Calculated properties

- ScGa$_{2}$Al$_{3}$N$_{6}$ (space group P1, No. 1): LDA volume 11.1 Å³/atom
- 3R-MoSSe (space group R3m): SevenNet-0+D3(BJ) (machine-learned potential) volume 18.5 Å³/atom
- YInAl$_{2}$O$_{6}$ (space group R32, No. 155): LDA volume 9.7 Å³/atom
- TiSSe (space group P3m1, No. 156): PBE+D3(BJ) volume 19.3 Å³/atom
- NbReSi$_{4}$ (space group C2/m, No. 12): PET-OMat-S (machine-learned potential) volume 13.9 Å³/atom
- LT-TiPtGe: PBE volume 17.9 Å³/atom
- In2AlP2As (space group Cm): PBE volume 25.4 Å³/atom
- C (space group R$\bar{3}$m, No. 166): optB88-vdW volume 9.1 Å³/atom; vs measured: C (Fd-3m): volume 5.67 Å³/atom (313 K, diffraction)
- Hf3AlC (space group Cmcm): PET-OMAD-S (machine-learned potential) volume 17.0 Å³/atom
- Cd$_{3}$Zn$_{5}$S$_{5}$Se$_{3}$ (space group Cm, No. 8): PBE volume 23.5 Å³/atom
- Ca2Mg2HfScGe4 (space group Amm2): PBEsol volume 20.6 Å³/atom
- Zr2BC2 (space group Fmmm): PET-OMAD-S (machine-learned potential) volume 11.7 Å³/atom